Computed values

formula & symmetry & system & theory & remark & computed smallest direct gap [eV] & observed \\
\hline
orthorhombic BiO4Sc & Cmmm & - & SCAN & - & 0.571 & - \\
orthorhombic C4H3F2N & Pbca & at 3 GPa & DD-RSH-CAM & - & 6.272 & - \\
cubic Au3La3Sb4 & I-43d & - & evGW@r2SCAN & - & 1.141 & smallest direct gap 0.7 eV (polycrystal, optical reflectivity) \\
monoclinic Ag2Bi2NaRb3 & Pm & - & HSE06 & - & 1.358 & - \\
orthorhombic As2Na6O12Rb3Sb & I222 & - & M05-2X & - & 8.084 & - \\
triclinic AgAuGa2Te8 & P-1 & - & HISS & doubtful: it relaxed to a cell whose proportions differ from the given one's by over 8% & 0.543 & - \\
monoclinic Ba2Na2SeTe2 & C2/m & - & HSE06 & - & 2.719 & - \\
post-perovskite CaO3Pt & - & - & r2SCAN0 & - & 4.139 & - \\